Simulation summary

r2SCAN run on ordered CdSe0.5S0.5 (Pmc2_1, no. 26) finished: onset of strong absorption (10 per μm) = 3.048 eV, reflectance at 589 nm = 20.06 %, refractive index at 589 nm = 2.594, extinction coefficient at 589 nm = 0.251, refractive index at 193 nm = 2.430, extinction coefficient at 193 nm = 1.405; vs lab value: CdSe0.5S0.5 (alloy, P63mc): refractive index = 2.35 (film, transmission)
SevenNet-0 (machine-learned potential) run on V6Zn2N (P4/mmm) finished: shear modulus (Hill average) = 27.06 GPa, Young's modulus (Hill average) = 77.50 GPa, elastic constant C11 = 275.9 GPa, elastic constant C12 = 139.9 GPa, elastic constant C13 = 161.7 GPa, elastic constant C33 = 229.0 GPa